Simulation summary

Within LDA, BiCsN in C2/m (remark: doubtful: it includes the strain energy of another functional's geometry) is found to have an enthalpy of formation of -0.33 eV atom⁻¹.
AlIn2MgSr in I-4m2 was studied in LDA, where its near-Fermi-level density of states (DOS, window half-width ≈ 0.4 eV) equals 0.287 states/eV per atom.
The (110) surface plane of CuAu2Ti in P4/mmm (6.3 Å film) was studied in HSE06, where its calculated bandgap energy equals 0.00 eV.
Within PBEsol, α-quartz GeO2 is found to have a modulus of rigidity (Hill average) of 25.22 GPa, an isotropic Young's modulus in the Voigt–Reuss–Hill (VRH) scheme of 62.06 GPa, a C11 of 57.76 GPa, a C12 of 21.31 GPa, a C13 of 24.12 GPa and a C33 of 103.2 GPa. When it is measured, the C11 is 64 GPa (single crystal, Brillouin scattering), the C12 is 25.1 GPa (single crystal, Brillouin scattering), the C13 is 32 GPa (single crystal, Brillouin scattering) and the C33 is 118 GPa (single crystal, Brillouin scattering). When GeO2 (amorphous, vitreous) is measured, the shear modulus is 18.1 GPa (298 K) and the Young's modulus is 43.3 GPa (298 K).
Within LDA, neutral oxygen at an interstitial site in CuI3 in P-1 (32-atom cell) is found to have a near-Fermi-level density of states (DOS, window half-width ≈ 0.4 eV) of 0.598 states/eV per atom.
ordered Sn0.25Ge0.75 in I-42d was studied in HSE06, where its near-Fermi-level density of states (DOS, window half-width ≈ 0.4 eV) equals 0.019 states/eV per atom.
Within PBEsol, a neutral Ir-on-Bi antisite in IrBiO4 in P-1 (36-atom cell, from the pure elements) is found to have an E_f of 3.13 eV.
Within r2SCAN, a neutral Sb vacancy in Ti2FeCoSb2 in I-42d (24-atom cell) (remark: doubtful) is found to have a near-Fermi-level density of states (DOS, window half-width ≈ 0.4 eV) of 0.297 states/eV per atom, a near-EF spin polarization of -53.26 %, a net spin magnetic moment per cell of 2.999 μ_B and a highest spin magnetic moment among all atomic sites of 2.556 μ_B.
Within HSE06, the (100) surface plane of Ga2PdIrLa in P4/nmm (4.3 Å film) is found to have a calculated bandgap energy of 0.00 eV.
Within SevenNet-l3i5 (machine-learned potential), Zn5Mg2O7 in R-3m is found to have a C44 of 54.20 GPa and a Voigt-Reuss-Hill Poisson ratio ν_VRH of 0.327.
Antimony replacing chromium in Cr2Ti in Fd-3m (1 in 16) was studied in r2SCAN+rVV10, where its ΔE_sub equals -0.11 eV.
Within r2SCAN, the (0001) surface plane of hexagonal LaH3O3 (5.7 Å film) is found to have a specific surface energy of 0.73 J/m2.
Hf substituting for La in La2Zn4GaAl3 in C222 (1 in 6) was studied in PBEsol, where its near-Fermi-level density of states (DOS, window half-width ≈ 0.4 eV) equals 0.289 states/eV per atom.
Within r2SCAN, hydrogen replacing nitrogen in anti-NiAs-type NbN (1 in 18) is found to have an a-axis length of 2.980 Å, a unit-cell edge length c of 5.539 Å, a doped-site bond distance d_avg, averaged over the 6 nearest neighbours of 2.204 Å and a per-atom volume change ΔV/V0 of -0.098 %.
In substituting for Bi (11-fold site) in a sheet of CuBi (1 in 16) was studied in r2SCAN, where its a-axis length equals 4.238 Å, its lattice constant b equals 5.103 Å, its thickness d from the bottommost to the topmost atom equals 5.002 Å, its doped-site bond distance d_avg, averaged over the 11 nearest neighbours equals 3.077 Å and its ΔA_atom/A_atom equals -0.552 %.
Within HSE06, a neutral phosphorus-on-copper antisite in Cu3Na2FrP2 in R-3m (32-atom cell, from the pure elements) (remark: doubtful: it includes the strain energy of another functional's geometry) is found to have an E_f of 2.24 eV.
A neutral zinc vacancy defect in AlZnCuPd in P4mm (32-atom cell) was studied in r2SCAN, where its mean outward displacement of first-shell atoms from the defect site equals -0.036 Å and its largest displacement of a host atom equals 0.119 Å.
Within PBEsol, a neutral tellurium vacancy defect (site 6 of 6) in a sheet of Ga2InTe3 (36-atom cell, from the pure elements) is found to have an E_f of 1.70 eV.
AlCrGaInO6 in R3 was studied in PBEsol (remark: doubtful), where its directional harmonic mean hole mass ⟨1/mh*⟩⁻¹ equals 3.965 m₀.
The (11-20) surface plane of Fe2LaSi in R-3m (4.0 Å film) was studied in PBEsol+SOC, where its net magnetization equals 0.98 μ_B/atom.
Within PBEsol, the (010) surface plane of ZnCu5Sc6 in Cmmm (20.5 Å film) is found to have a near-Fermi-level density of states (DOS, window half-width ≈ 0.2 eV) of 0.744 states/eV per atom.
Within PBEsol+DMFT, a neutral chromium vacancy defect in Al6CrHf in P4/mmm (32-atom cell) is found to have a largest persistent d-electron local moment in the paramagnet of 2.144 μ_B and a largest instantaneous d-electron local moment of 2.743 μ_B.
The (100) surface plane of ordered LaP0.2As0.8 in Immm (8.6 Å film) was studied in PBEsol, where its specific surface energy equals 1.19 J/m2.
Within PBEsol, the (11-20) surface plane of Co4Rh3 in R-3m (5.2 Å film) is found to have a work function of 4.61 eV.
Li3K2CsSe3O12 in Imm2 was studied in r2SCAN (remark: doubtful: the cell's symmetry or starting geometry may have kept it from a lower structure), where its electron effective mass m* equals 0.63 m₀.
Within LDA, germanium replacing aluminum (next to 3 P and 1 Sb) in ordered AlP0.2As0.2Sb0.6 in R3m (1 in 20) (remark: doubtful: the moment doesn't fit the electron count, so bands are partly filled on this k-mesh) is found to have a net spin magnetic moment per cell of 0.554 μ_B and a highest spin magnetic moment among all atomic sites of 0.106 μ_B.
Within r2SCAN, Ni3PdPt2 in C2 is found to have a near-Fermi-level density of states (DOS, window half-width ≈ 0.4 eV) of 0.929 states/eV per atom, a near-EF spin polarization of -57.11 % and a highest spin magnetic moment among all atomic sites of 1.010 μ_B.
Within PBEsol, copper replacing silver (6-fold site) in Ag5Se4 in I4/m (1 in 15) is found to have an a-axis length of 10.04 Å, a unit-cell edge length c of 4.243 Å, a doped-site bond distance d_avg, averaged over the 6 nearest neighbours of 2.577 Å and a per-atom volume change ΔV/V0 of -1.679 %.
Within MVS, Cu2LaP2 in I4/mmm is found to have a near-Fermi-level density of states (DOS, window half-width ≈ 0.2 eV) of 0.327 states/eV per atom.
Within optPBE-vdW, Zn2Rh2MgLi in P1 is found to have a near-Fermi-level density of states (DOS, window half-width ≈ 0.4 eV) of 0.384 states/eV per atom.
The (110) surface plane of orthorhombic PdSi (7.3 Å film) was studied in rev-vdW-DF2 (remark: doubtful: it includes the strain energy of another functional's geometry), where its specific surface energy equals 1.70 J/m2.
Within EAM (force field), the (100) surface plane of Ni2Pt3Co3 in Immm (7.3 Å film) is found to have a specific surface energy of 2.42 J/m2.